According to HSE, a neutral Se-on-Te antisite defect (site 1 of 5) in trigonal Cd$_{6}$SeTe$_{5}$ in P3m1, no. 156 (supercell of 36 atoms) has a calculated widest gap in the density of states around E$_{F}$ of 1.233 eV and a calculated electronic gap between occupied and empty levels of 1.233 eV.
According to evGW0@r2SCAN, orthorhombic BeCd$_{4}$Te$_{5}$ in Imm2, no. 44 has a calculated widest gap in the density of states around E$_{F}$ of 1.911 eV and a calculated electronic gap between occupied and empty levels of 1.911 eV.
At the GGA-PBEsol level, tetragonal SnHg$_{3}$S$_{4}$ in I-42m, no. 121 shows a calculated widest gap in the density of states around E$_{F}$ of 0.465 eV and a calculated electronic gap between occupied and empty levels of 0.465 eV.
Experimentally, undoped Y2O3 (bixbyite, Ia-3) has a band gap of 5.5 eV. According to evGW@r2SCAN, Sn at the Y position (site 1 of 2) in cubic Y$_{2}$O$_{3}$ (1 out of 16) has a calculated widest gap in the density of states around E$_{F}$ of 3.003 eV and a calculated electronic gap between occupied and empty levels of 1.681 eV.
According to DSH, Cs2MnCl6 in Fm-3m (remark: doubtful) has a calculated widest gap in the density of states around E$_{F}$ of 3.668 eV.
According to HSE06+D3(BJ), N substituting for O (site 2 of 3) in Mg2CdSn3O6 in P1 (1 in 12) has a calculated widest gap in the density of states around E$_{F}$ of 1.240 eV, a calculated electronic gap between occupied and empty levels of 0.706 eV, a net spin magnetisation per cell of 1 μ_B and a largest local magnetic moment (spin contribution) of 0.334 μ_B.
At the HSE level, HgCrF6 in R-3 (remark: doubtful) shows a calculated widest gap in the density of states around E$_{F}$ of 2.954 eV.
Experimentally, undoped Sr3Ti2O7 (layered perovskite, I4/mmm) has a band gap of 3.2 eV. According to DD-PBE0, Ag at the Ti position in n = 2 Ruddlesden–Popper Sr$_{3}$Ti$_{2}$O$_{7}$ (dopant: Ag, 25%) (remark: doubtful: a missing or small moment may come from starting with too little spin, or none) has a calculated widest gap in the density of states around E$_{F}$ of 1.160 eV, a calculated electronic gap between occupied and empty levels of 0.000 eV, a net spin magnetisation per cell of 0.000 μ_B and a largest local magnetic moment (spin contribution) of 0.001 μ_B.
According to HSE, Pb at the Tl position in monoclinic Tl$_{2}$TeCl$_{2}$Br$_{4}$ in C2/m, no. 12 (1 out of 8) (remark: doubtful: a missing or small moment may come from starting with too little spin, or none) has a calculated widest gap in the density of states around E$_{F}$ of 2.038 eV and a calculated electronic gap between occupied and empty levels of 0.000 eV.
At the HSE06+D3(BJ) level, Ge substituting for C in H6CdI2C2N2O2 in P-1 (1 in 4) shows a calculated widest gap in the density of states around E$_{F}$ of 4.207 eV and a calculated electronic gap between occupied and empty levels of 4.207 eV.
According to OFR2, Sb at the Hg position in tetragonal AgHg$_{2}$AlS$_{4}$ in I-42m, no. 121 (1 out of 8) has a calculated widest gap in the density of states around E$_{F}$ of 0.772 eV and a calculated electronic gap between occupied and empty levels of 0.000 eV.
According to HSE, Se at the As position in cubic CoAsTe in P2$_{1}$3, no. 198 (1 out of 16) has a calculated widest gap in the density of states around E$_{F}$ of 0.992 eV and a calculated electronic gap between occupied and empty levels of 0.000 eV.
According to HISS, a neutral Al vacancy in SrAlNbO5 in C2/c (32-atom cell) (remark: doubtful) has a calculated widest gap in the density of states around E$_{F}$ of 2.140 eV.
At the LAK level, cubic NaBaIrH$_{6}$ in F-43m, no. 216 shows a calculated widest gap in the density of states around E$_{F}$ of 3.595 eV and a calculated electronic gap between occupied and empty levels of 3.595 eV.
According to HSE, Cu2CdGeSe2Te2 in C2 (remark: doubtful) has a calculated widest gap in the density of states around E$_{F}$ of 0.763 eV.
At the MN15-L level, monoclinic HfSn$_{3}$S$_{5}$Se$_{3}$ in Cm, no. 8 shows a calculated widest gap in the density of states around E$_{F}$ of 0.865 eV and a calculated electronic gap between occupied and empty levels of 0.865 eV.
At the r2SCAN+rVV10 level, the neutral Mg self-interstitial in cubic Mg$_{6}$NiO$_{8}$ in Fm-3m, no. 225 (supercell of 30 atoms) shows a calculated widest gap in the density of states around E$_{F}$ of 2.253 eV and a calculated electronic gap between occupied and empty levels of 0.464 eV.
According to HSE, neutral H in an interstitial position in orthorhombic BaY$_{2}$O$_{4}$ in Cmcm, no. 63 (supercell of 28 atoms) has a calculated widest gap in the density of states around E$_{F}$ of 4.029 eV and a calculated electronic gap between occupied and empty levels of 0.000 eV.
According to HSE, a neutral missing O atom (site 6 of 7) in monoclinic H$_{2}$Ti$_{6}$O$_{13}$ in C2/m, no. 12 (supercell of 42 atoms) has a calculated widest gap in the density of states around E$_{F}$ of 2.689 eV and a calculated electronic gap between occupied and empty levels of 1.776 eV.
According to r2SCAN+rVV10, orthorhombic SrV$_{3}$O$_{7}$ in Pmmn, no. 59 (remark: doubtful: it relaxed to a cell whose proportions differ from the given one's by over 8%) has a calculated widest gap in the density of states around E$_{F}$ of 1.401 eV and a calculated electronic gap between occupied and empty levels of 1.356 eV.
At the GGA-PBEsol level, a neutral missing Cl atom in cubic K$_{4}$MnCl$_{6}$ in Im-3m, no. 229 (supercell of 44 atoms) shows a calculated widest gap in the density of states around E$_{F}$ of 1.456 eV and a calculated electronic gap between occupied and empty levels of 0.159 eV.
According to HISS, Zn substituting for Mo in scheelite-type SrMoO4 in I41/a (1 in 8) (remark: doubtful) has a calculated widest gap in the density of states around E$_{F}$ of 4.396 eV.
According to HISS, triclinic Ag$_{2}$CuAsO$_{4}$ in P1, no. 1 has a calculated widest gap in the density of states around E$_{F}$ of 1.715 eV and a calculated electronic gap between occupied and empty levels of 1.715 eV.
According to HSE, Te at the Si position in hexagonal MoSi$_{2}$ (1 out of 18) has a calculated widest gap in the density of states around E$_{F}$ of 0.214 eV and a calculated electronic gap between occupied and empty levels of 0.000 eV.